DFT results

Task: estimate the r2SCAN result for Cu2CdTiS4 (I-42m) (uniaxial strain ∥ [100]: -0.5%) (remark: doubtful).
Answer: static εr 13

Task: estimate the PBEsol result for SrBa3S4 (R-3m) (at the lattice parameters of SrPb3S4).
Answer: static εr 12

Q: What does r2SCAN give for CdAlGaSe3Te (P1) (+3% biaxial strain in the (100) plane, other dimensions held)?
A: The static εr is 10.

Q: What does r2SCAN give for Ba2BiSbO6 (R-3) (external pressure of 2 GPa)?
A: The static εr is 28.

Q: What does PBEsol give for Sr2GeO4 (Ama2)?
A: The static εr is 14.

Q: What does PBEsol give for MgGa2Se3Te (P1) (uniaxial strain ∥ [010]: +1.5%)?
A: The static εr is 10.

Q: What does r²SCAN+D4 give for Ga2SiS (I-42d) (uniaxial strain ∥ [100]: +2%)?
A: The static εr is 14.

Task: estimate the PBEsol result for Cs2SrPb2Se4 (C2/m) (biaxially strained by -1.5% in the (001) plane, cell otherwise fixed) (remark: doubtful).
Answer: static εr 12

Task: estimate the PBEsol result for ZnCd2Se3 (Cc) (remark: doubtful).
Answer: static εr 11

Q: What does r2SCAN give for NaBaAgSnS4 (I-4)?
A: The static εr is 11.

Task: estimate the r2SCAN result for Cs2KZrOH5 (I4mm).
Answer: static εr 10

Task: estimate the r²SCAN+D4 result for CsSr2O6I (R-3).
Answer: static εr 9

Task: estimate the r2SCAN result for Cs2Na2SeTe (P4mm).
Answer: static εr 8

Q: What does r²SCAN+D4 give for Ga2Al2PAs3 (Fmm2) (-1.5% biaxial strain parallel to (001))?
A: The static εr is 11.

Q: What does PBEsol give for InSc2Al2N5 (Imm2)?
A: The static εr is 11.

Q: What does r2SCAN give for Na2SiS3 (Cmc21) (at the lattice parameters of Ag2SiS3)?
A: The static εr is 6.

Q: What does PBEsol give for YInO3 (Pna21)?
A: The static εr is 20.
In the lab, YInO3 (P63cm) shows a static permittivity of 10 (295 K, impedance spectroscopy).

Q: What does PBEsol give for Y2TeSeF2 (C2/m) (remark: doubtful)?
A: The static εr is 20.

Q: What does r2SCAN give for GaGeO3 (P-31m) (uniaxial strain ∥ [11-20]: -1.2%)?
A: The static εr is 9.

Q: What does AM05 give for Ba2H3Br (P-3m1) (shear strain of +4.5% between the [11-20] and [1-100] directions)?
A: The static εr is 12.

Task: estimate the PBEsol result for RbLiCl2 (P4/nmm) (uniaxial strain ∥ [001]: +1.6%).
Answer: static εr 8

Task: estimate the r2SCAN result for SrO2 (Cmcm) (+2.25% axial strain along [001] at fixed cross-section).
Answer: static εr 7

Task: estimate the r2SCAN result for Ag2PAsO6 (P-1).
Answer: static εr 15

Q: What does PBEsol give for Zn4SSe3 (P3m1) (-1.5% biaxial strain parallel to (0001))?
A: The static εr is 10.

Task: estimate the r²SCAN+D3(BJ)-ATM result for C2FNO (P-1).
Answer: static εr 3

Task: estimate the PBEsol result for YSc3O8 (Cm).
Answer: static εr 13

Task: estimate the r²SCAN+D3(BJ)-ATM result for Cs2AgGaF6 (Fm-3m).
Answer: static εr 7

Q: What does r2SCAN give for RbIn2TlSe4 (P-6m2) (-2% biaxial strain in the (10-10) plane)?
A: The static εr is 18.

Q: What does PBEsol give for hexagonal LiO (P63/mmc) (biaxially strained by +2% in the (11-20) plane, cell otherwise fixed)?
A: The static εr is 11.

Task: estimate the PBEsol result for Ga2Se2Te (I41md) (-0.5% uniaxial strain along [001]).
Answer: static εr 10

Task: estimate the PBEsol result for spinel CdIn2O4 (Fd-3m) (+1% biaxial strain in the (110) plane) (remark: doubtful).
Answer: static εr 12

Q: What does r²SCAN+D3(BJ) give for Al2PAsO8 (Cmmm) (at the lattice parameters of Al2PSbO8)?
A: The static εr is 14.